When WC (P-6m2) is measured, a = 2.9, c = 2.831 Å (hexagonal, MoC type).
Q: What does MS2 give for α-tungsten carbide?
A: The a is 2.900 Å and the c is 2.830 Å.

Q: What does rVV10 give for In4(P2S6)3 [P21/c]?
A: The a is 6.852 Å, the lattice parameter b is 10.675 Å, the c is 18.485 Å and the unit-cell angle β is 107.73 deg.

In the lab, BaIrO3 (Pm-3m) shows a = 4.101 Å (diffraction).
Task: estimate the vdW-DF3-opt2 result for BaIrO3 [Pm-3m].
Answer: a 4.028 Å

Experiment gives SmBiW2O9 (Pnma) a = 32.38, b = 5.664, c = 3.996 Å (293 K, diffraction, on the paper's own axes).
Q: What does MS2 give for SmBiW2O9 [Pnma]?
A: The a is 32.470 Å, the lattice parameter b is 5.661 Å and the c is 3.977 Å.

In experiments on Nb5Si3 (I4/mcm), a = 6.56 Å (α, Cr5B3 type).
Task: estimate the r2SCAN-L result for Nb5Si3 [I4/mcm].
Answer: a 6.585 Å and c 11.890 Å

In the lab, InTe (Fm-3m) shows a = 6.18 Å (cubic rocksalt, 300 K, powder X-ray diffraction).
Task: estimate the PBE+D3 result for InTe [Fm-3m].
Answer: a 6.186 Å

As measured, MoSe2 (P63/mmc) has a = 3.287, c = 12.929 Å (drysdallite).
Task: estimate the rev-vdW-DF2 result for 2H-molybdenum diselenide.
Answer: a 3.302 Å and c 13.031 Å

Task: estimate the vdW-DF3-opt2 result for KEuGeS4 [P21].
Answer: a 6.657 Å, lattice parameter b 6.438 Å, c 8.609 Å and unit-cell angle β 107.89 deg

Measurements on Be2C (Fm-3m) find a = 4.33 Å (CaF2 type).
Task: estimate the r2SCAN-L result for antifluorite beryllium carbide.
Answer: a 4.322 Å

When LaGaO3 (Pnma) is measured, a = 5.49, b = 7.771, c = 5.523 Å (diffraction, on the paper's own axes).
Task: estimate the BLYP result for orthorhombic lanthanum gallate.
Answer: a 5.675 Å, lattice parameter b 7.973 Å and c 5.618 Å

In experiments on LiBaB9O15 (R-3c), a = 10.982, c = 17.067 Å (diffraction).
Q: What does PBE+D3 give for LiBaB9O15 [R-3c]?
A: The a is 11.049 Å and the c is 17.136 Å.

Task: estimate the vdW-DF-cx result for tellurium tetrachloride [C2/c].
Answer: a 17.089 Å, lattice parameter b 10.636 Å, c 15.232 Å and unit-cell angle β 116.65 deg

Experimentally, PbBi2S4 (Pnma) has a = 11.742, b = 4.081, c = 14.522 Å (diffraction, on the paper's own axes).
Task: estimate the optB86b-vdW result for PbBi2S4 [Pnma].
Answer: a 11.728 Å, lattice parameter b 4.087 Å and c 14.583 Å

Experiment gives EuAuSb (P63/mmc) a = 4.669, c = 8.486 Å.
Task: estimate the r2SCAN+D3 result for EuAuSb [P63/mmc].
Answer: a 4.679 Å and c 8.292 Å

Experimentally, CuWO4 (P-1) has a = 4.709, b = 5.845, c = 4.884 Å (triclinic cuproscheelite, powder x-ray diffraction, on the paper's own axes).
Q: What does hybrid DFT (HSE06) give for triclinic copper tungstate?
A: The a is 4.796 Å, the lattice parameter b is 4.875 Å, the c is 5.947 Å, the α is 87.46 deg, the unit-cell angle β is 80.41 deg and the lattice angle γ is 86.18 deg.

In the lab, Co2B (I4/mcm) shows a = 5.006 Å (295 K, powder XRD).
Q: What does revPBE+D3 give for dicobalt boride [I4/mcm]?
A: The a is 4.900 Å and the c is 4.177 Å.

In experiments on CuCrO2 (R-3m), a = 2.948, c = 17.033 Å (mcconnellite).
Task: estimate the r2SCANh result for cuprous chromite [R-3m].
Answer: a 2.964 Å and c 17.059 Å

Experiment gives MnSn2 (I4/mcm) a = 6.66 Å (tI12).
Q: What does MS2 give for manganese distannide [I4/mcm]?
A: The a is 6.680 Å and the c is 5.374 Å.

In the lab, YSi2 (P6/mmm) shows a = 3.83, c = 4.14 Å (diffraction).
Q: What does DFT-LDA give for hexagonal yttrium disilicide?
A: The a is 4.034 Å and the c is 3.861 Å.

Experiment gives Co2VGa (Fm-3m) a = 5.779 Å (Heusler).
Q: What does DFT (PBE) give for full-Heusler Co2VGa?
A: The a is 5.762 Å.

When LiIn (Fd-3m) is measured, a = 6.797 Å (NaTl type, powder, 300 K, X-ray Guinier diffraction).
Task: estimate the revPBE+D3 result for NaTl-type LiIn.
Answer: a 6.702 Å

Experiment gives Ca2MgSi2O7 (P-421m) a = 7.843, c = 5.01 Å (akermanite (melilite type)).
Q: What does AM05 give for akermanite dicalcium magnesium disilicate?
A: The a is 7.842 Å and the c is 5.004 Å.

In the lab, Sc3CrO6 (R-3) shows a = 8.82, c = 10.22 Å.
Task: estimate the r2SCAN+U result for Sc3CrO6 [R-3].
Answer: a 8.773 Å and c 10.225 Å

As measured, In (I4/mmm) has a = 3.25, c = 4.95 Å (tetragonal).
Q: What does DFT (PBEsol) give for face-centered tetragonal indium?
A: The a is 3.179 Å and the c is 5.061 Å.

As measured, CdGeP2 (I-42d) has a = 5.741, c = 10.775 Å.
Task: estimate the optB88-vdW result for chalcopyrite CdGeP2 [I-42d].
Answer: a 5.800 Å and c 10.950 Å

When Nd2Te3 (Pnma) is measured, a = 12.186, b = 4.387, c = 11.869 Å (153 K, diffraction, on the paper's own axes).
Task: estimate the rev-vdW-DF2 result for neodymium(III) telluride [Pnma].
Answer: a 12.305 Å, lattice parameter b 4.403 Å and c 11.900 Å

When V2GeC (P63/mmc) is measured, a = 3.001, c = 12.25 Å (Cr2AlC type).
Q: What does DFT (PBE) give for V2GeC [P63/mmc]?
A: The a is 3.003 Å and the c is 12.213 Å.

When MnSi (P213) is measured, a = 4.557 Å (cubic).
Q: What does vdW-DF2 give for B20 MnSi [P213]?
A: The a is 4.604 Å.

Experimentally, K2Ce(PO4)2 (I41/amd) has a = 7.032, c = 16.68 Å (diffraction).
Task: estimate the vdW-DF3-opt2 result for K2Ce(PO4)2 [I41/amd].
Answer: a 6.870 Å and c 17.717 Å

In experiments on Cu2MnIn (Fm-3m), a = 6.206 Å (L21, 298 K).
Q: What does vdW-DF2 give for Heusler Cu2MnIn?
A: The a is 6.402 Å.

Task: estimate the r2SCANh result for Ag2VI3O11 [Pbca].
Answer: a 7.094 Å, lattice parameter b 35.043 Å and c 7.850 Å

In experiments on CrB (Cmcm), a = 2.967, b = 7.853, c = 2.927 Å (polycrystal, X-ray diffraction, on the paper's own axes).
Q: What does PBE+D3 give for orthorhombic chromium monoboride?
A: The a is 2.896 Å, the lattice parameter b is 7.774 Å and the c is 2.890 Å.